Within r²SCAN, Ca2ScTaO6 (R-3, No. 148) is found to have a density ρ of 5.399 g/cm³, a mean distance to the closest neighbouring atom of 2.061 Å, a unit-cell parameter a of 5.602 Å, a c of 13.65 Å and an avg. NN distance at the Sc site (6 neighbors) of 2.090 Å.

PbBe3TeSSe2 (Cm, No. 8) was studied in r²SCAN, where its density ρ equals 5.269 g/cm³, its mean distance to the closest neighbouring atom equals 2.329 Å, its unit-cell parameter a equals 7.712 Å, its unit cell dimension b equals 7.984 Å, its c equals 5.709 Å and its β (conventional cell) equals 98.28 °.

Rh2CdIn3 (Fmmm) was studied in r²SCAN, where its density ρ equals 8.723 g/cm³, its mean distance to the closest neighbouring atom equals 2.733 Å, its unit-cell parameter a equals 5.998 Å, its unit cell dimension b equals 9.076 Å, its c equals 9.270 Å and its mean bond length at the In site for 4-fold coordination equals 2.733 Å.

Within r²SCAN, Mg4PdAg (P4/mmm) is found to have a density ρ of 4.628 g/cm³ and a mean distance to the closest neighbouring atom of 2.787 Å.

Within r²SCAN, TaHfMo2P4 (Amm2, No. 38) is found to have a density ρ of 8.988 g/cm³, a mean distance to the closest neighbouring atom of 2.482 Å, a unit-cell parameter a of 3.299 Å, a unit cell dimension b of 6.554 Å, a c of 11.54 Å and an avg. NN distance at the Hf site (6 neighbors) of 2.578 Å.

ZrZn (Pnma, No. 62) was studied in r²SCAN, where its density ρ equals 6.978 g/cm³, its mean distance to the closest neighbouring atom equals 2.767 Å, its unit-cell parameter a equals 5.981 Å, its unit cell dimension b equals 4.397 Å, its c equals 5.669 Å and its avg. NN distance at the Zn site (12 neighbors) equals 2.989 Å.

Au2SiSb (R-3m, No. 166) was studied in r²SCAN, where its density ρ equals 11.20 g/cm³, its mean distance to the closest neighbouring atom equals 2.656 Å, its unit-cell parameter a equals 3.899 Å, its c equals 18.37 Å and its avg. NN distance at the Si site (6 neighbors) equals 2.581 Å.

Mg7Zn (P-6m2, No. 187) was studied in r²SCAN, where its density ρ equals 2.306 g/cm³, its mean distance to the closest neighbouring atom equals 3.073 Å, its unit-cell parameter a equals 6.240 Å, its c equals 5.029 Å and its avg. NN distance at the Zn site (12 neighbors) equals 3.095 Å.

Within r²SCAN, TiW (Imma) is found to have a density ρ of 11.90 g/cm³, a mean distance to the closest neighbouring atom of 2.686 Å, a unit-cell parameter a of 3.184 Å, a unit cell dimension b of 4.509 Å, a c of 9.006 Å and an avg. NN distance at the W site (2 neighbors) of 2.607 Å.

As measured, Ce2BiO2 (I4/mmm) has a = 4.037, c = 13.746 Å (ThCr2Si2-type, powder, diffraction). Within GGA-PBEsol, Ce2BiO2 (I4/mmm, No. 139) is found to have a density ρ of 8.559 g/cm³, a mean distance to the closest neighbouring atom of 2.544 Å, a unit-cell parameter a of 3.976 Å, a c of 12.79 Å and an avg. NN distance at the Ce site (4 neighbors) of 2.315 Å.

Within GGA-PBEsol, Zn4SnSSe4 (R3m) is found to have a density ρ of 6.305 g/cm³, a mean distance to the closest neighbouring atom of 2.634 Å, a unit-cell parameter a of 3.782 Å, a c of 46.45 Å and an avg. NN distance at the Zn site (6 neighbors) of 2.640 Å.

Within r²SCAN, BaZnOSe (P63mc, No. 186) is found to have a density ρ of 5.369 g/cm³, a mean distance to the closest neighbouring atom of 2.217 Å, a unit-cell parameter a of 4.164 Å, a c of 12.26 Å and an avg. NN distance at the Se site (3 neighbors) of 2.556 Å.

Zr2TaRh (P4/mmm) was studied in r²SCAN, where its density ρ equals 10.22 g/cm³, its mean distance to the closest neighbouring atom equals 2.880 Å, its unit-cell parameter a equals 3.296 Å, its c equals 6.973 Å and its avg. NN distance at the Zr site (14 neighbors) equals 3.103 Å.

Within r²SCAN, Ca2AgCuP2 (P-6m2, No. 187) is found to have a density ρ of 4.409 g/cm³, a mean distance to the closest neighbouring atom of 2.639 Å, a unit-cell parameter a of 4.183 Å, a c of 7.793 Å and an avg. NN distance at the Ag site (3 neighbors) of 2.415 Å.

Within r²SCAN, ScTaO4 (C2/m) is found to have a density ρ of 5.871 g/cm³, a mean distance to the closest neighbouring atom of 1.934 Å, a unit-cell parameter a of 12.88 Å, a unit cell dimension b of 3.900 Å, a c of 6.832 Å and a β (conventional cell) of 107.2 °.

In5Ge (Cmmm, No. 65) was studied in r²SCAN, where its density ρ equals 7.150 g/cm³, its mean distance to the closest neighbouring atom equals 3.152 Å, its unit-cell parameter a equals 4.879 Å, its unit cell dimension b equals 13.93 Å, its c equals 4.421 Å and its avg. NN distance at the Ge site (12 neighbors) equals 3.252 Å.

AgLaSn (P4/nmm) was studied in r²SCAN, where its density ρ equals 7.405 g/cm³, its mean distance to the closest neighbouring atom equals 3.045 Å, its unit-cell parameter a equals 4.714 Å, its c equals 7.376 Å and its avg. NN distance at the Ag site (12 neighbors) equals 3.175 Å.

In6P5As (P-4m2, No. 115) was studied in r²SCAN, where its density ρ equals 4.853 g/cm³, its mean distance to the closest neighbouring atom equals 2.567 Å, its unit-cell parameter a equals 4.202 Å, its c equals 17.80 Å and its avg. NN distance at the In site (4 neighbors) equals 2.572 Å.

NbZr3C4 (Pmmm, No. 47) was studied in r²SCAN, where its density ρ equals 6.854 g/cm³, its mean distance to the closest neighbouring atom equals 2.305 Å, its unit-cell parameter a equals 3.286 Å, its unit cell dimension b equals 4.642 Å, its c equals 6.586 Å and its avg. NN distance at the Zr site (6 neighbors) equals 2.334 Å.

K2OsO2Br4 (I4/mmm) was studied in HSE, where its density ρ equals 3.980 g/cm³, its mean distance to the closest neighbouring atom equals 2.485 Å, its unit-cell parameter a equals 7.534 Å, its c equals 9.115 Å and its average distance between each Br atom and its closest neighbour equals 2.550 Å.

In3AlAs4 (Amm2, No. 38) was studied in r²SCAN, where its density ρ equals 5.165 g/cm³, its mean distance to the closest neighbouring atom equals 2.550 Å, its unit-cell parameter a equals 4.241 Å, its unit cell dimension b equals 8.484 Å, its c equals 11.99 Å and its avg. NN distance at the As site (4 neighbors) equals 2.599 Å.

Within r²SCAN, Ti4C2GeCd (P-6m2, No. 187) is found to have a density ρ of 5.894 g/cm³, a mean distance to the closest neighbouring atom of 2.307 Å, a unit-cell parameter a of 3.088 Å, a c of 13.67 Å and an avg. NN distance at the Cd site (12 neighbors) of 3.067 Å.

Within r²SCAN, NbAg2Au2 (Cm) is found to have a density ρ of 13.47 g/cm³, a mean distance to the closest neighbouring atom of 2.805 Å, a unit-cell parameter a of 9.062 Å, a unit cell dimension b of 4.213 Å, a c of 6.390 Å and a β (conventional cell) of 134.8 °.

Ca2MgTe3 (P-3m1) was studied in r²SCAN, where its density ρ equals 4.433 g/cm³, its mean distance to the closest neighbouring atom equals 3.093 Å, its unit-cell parameter a equals 4.409 Å, its c equals 10.84 Å and its avg. NN distance at the Te site (6 neighbors) equals 3.123 Å.